First-principles data

crystal & symmetry & case & method & result & experiment \\
\hline
YRh3In2 & P-3m1 & no spin & r²SCAN & atomic volume 17.5 Å³/atom & - \\
KH2PO4 & Fdd2, no. 43 & - & GGA-PBE & magnetic moment 0.00 μB per atom & - \\
Gd2RhIr & Fm-3m, no. 225 & - & r²SCAN & site magnetic moment (max.) 7.09 μB; spontaneous magnetization 1.97 T; Fermi-level spin polarization magnitude 46 %; energetic preference for ferromagnetism over the lowest-lying alternative ordering 24 meV per magnetic atom & - \\
AgAl2Te3I & Cm & - & HSE06 & calculated direct band gap 2.05 eV & - \\
BaB2O3F2 & Pnc2, no. 30 & - & GGA-PBE & atomic volume 11.1 Å³/atom & - \\
BiBr3 & P63/m & - & r2SCAN+D4 & atomic volume 34.2 Å³/atom & BiBr3 (C2/m): volume = 36.37 Å³/atom (diffraction) \\
CsCa(OH)3 & R3c, no. 161 & - & r2SCAN+rVV10 & volumetric mass density 3.56 g/cm3; energy of cohesion 4.14 eV/atom & - \\
Be4SiB4 & Cc & - & GGA-PBE & compression modulus 172 GPa & - \\
NaSbO2 & C2/c, no. 15 & - & r²SCAN & shear elastic modulus 21.9 GPa; Young's modulus 55 GPa & - \\
PON & P4_1, no. 76 & - & r²SCAN & magnetic moment 0.00 μB per atom & - \\
Pb2PdF6 & Cmce, no. 64 & - & r2SCAN+rVV10 & E_f -2.20 eV/atom & - \\
Ca2YNbO6 & P21/c & - & GGA-PBE & E_f -3.11 eV/atom & - \\